1. NaCrO<sub>2</sub> (sodium chromium oxide) [C2/m], +3.38% shear strain between [010] and [001]: PBE largest local spin magnetic moment μ<sub>spin</sub> 2.733 μB, energy relative to the unstrained structure 2.090 meV/atom, shear stress 1.896 GPa
2. Cs<sub>2</sub>Fe<sub>2</sub>Cl<sub>3</sub>I<sub>3</sub> [Cm]: AM05+U largest local spin magnetic moment μ<sub>spin</sub> 3.687 μB
3. Cr7SbO12 [Cm]: r2SCAN largest local spin magnetic moment μ<sub>spin</sub> 3.110 μB
4. MgCu<sub>3</sub>Ni<sub>4</sub>O<sub>8</sub> [R-3m]: PBE+U largest local spin magnetic moment μ<sub>spin</sub> 1.790 μB
5. Fe<sub>3</sub>GaO<sub>6</sub> [R3], +0.5% biaxial strain in the (0001) plane: mBJ largest local spin magnetic moment μ<sub>spin</sub> 4.091 μB
6. Cd4Mn2Se3Te3 [Pm], -2.4% biaxial strain in the (001) plane: RPBE largest local spin magnetic moment μ<sub>spin</sub> 4.221 μB
7. WMo2ReS8 [P3m1], +2% biaxial strain in the (0001) plane: PBE+D3(BJ) largest local spin magnetic moment μ<sub>spin</sub> 0.432 μB, energy relative to the unstrained structure 7.626 meV/atom, mean in-plane normal stress in the tension-positive convention 3.964 GPa
8. Ba<sub>2</sub>RuPbO<sub>6</sub> [P4/mmm], +1.2% uniaxial strain along [100]: PBE largest local spin magnetic moment μ<sub>spin</sub> 1.833 μB
9. Ni3TeO6 [R3]: SCAN largest local spin magnetic moment μ<sub>spin</sub> 1.664 μB; vs observed: ordered moment = 2.03 μB (for Ni, neutron powder diffraction)
10. Li<sub>2</sub>CoGeO<sub>4</sub> [P2/m], +2% uniaxial strain along [010], other dimensions held: PBE largest local spin magnetic moment μ<sub>spin</sub> 2.549 μB, energy relative to the unstrained structure 3.247 meV/atom, uniaxial stress σ (positive in tension) 5.859 GPa
11. NaFeO<sub>2</sub> (sodium ferrite) [C2/m], -2% uniaxial strain along [001]: r2SCAN largest local spin magnetic moment μ<sub>spin</sub> 4.066 μB; vs observed: unstrained NaFeO2 (β, Pna21): ordered moment = 4.2 μB (for Fe, 290 K)
12. Nb<sub>2</sub>TiVO<sub>8</sub> [Cm], +1.5% uniaxial strain along [010]: PBEsol largest local spin magnetic moment μ<sub>spin</sub> 1.598 μB, energy relative to the unstrained structure 2.195 meV/atom, uniaxial stress σ (positive in tension) 3.045 GPa